formula	space group	system	experimental value	theory	cell volume per atom [A^3/atom]
HfTiGe	No. 129	+1% equibiaxial strain in (110)	-	rMS-RPBEl	18
PbAs	No. 12	under uniaxial strain of -3% in the [001] direction	-	rev-vdW-DF2	30
CaIn2	No. 194	-	-	r²SCAN	27
LiAgHgSiS4	No. 7	-	-	GGA-PBEsol	21
C16H4Cl4N4	No. 2	1 GPa	C16H4Cl4N4 (P-1) at ambient pressure: volume 12.89 Å³/atom (296 K, diffraction)	CHGNet 0.3.0+D3(BJ) (machine-learned potential)	11
Ti2Nb2C3	No. 166	-	-	OFR2	12
Ba2MgN6Si6O6	R-3	-	-	HSE	14
Ba3HfGeO7	No. 107	-	-	r²SCAN	15